Calculations on In2 S5 Ti1 in No. 2 with r2SCAN+rVV10 yield a volume of 22.2 A^3/atom.
Calculations on diyttrium dioxide sulfide (Y2O2S) in No. 71 with DFT-HSE06 yield a theoretical band gap of 4.15 eV. Experimentally, Y2O2S (P-3m1) has a band gap of 4.8 eV.
Calculations on C4 N5 Nb5 Sc4 in No. 164 (spin-orbit: if heavy) with linear response in r2SCAN yield an EPC constant λ (r2SCAN, SOC-corrected where applicable) of 0.98.
Calculations on Ba2 Mg17 in No. 166 with DFT-r2SCAN yield a spectral bandwidth of optical hyperbolicity of 0.00 eV, a chroma of 0.0, a lightness L* of 91, an a* of 0.00, a CIELAB b* of 0.0 and a smallest principal value of ħω_p of 3.16 eV.